Simulation summary

[GGA-PBE] delafossite CoO₂Pd: lattice constant a = 2.862 Å, lattice constant c = 17.837 Å; vs experiment: a = 2.83, c = 17.73 Å (3R delafossite, 300 K)
[revPBE+D3] tetragonal C₂Ce (I4/mmm, No. 139): formation energy = -0.12 eV/atom; vs experiment: formation enthalpy = -97.1 kJ/mol (tetragonal, 298 K)
[optB88-vdW] CuK₂NbS₄ (Fddd, No. 70): calculated band gap = 1.97 eV
[HSE06] CdCl₂ (R-3m, No. 166) (remark: without LO-TO splitting): highest zone-center phonon frequency = 215 cm-1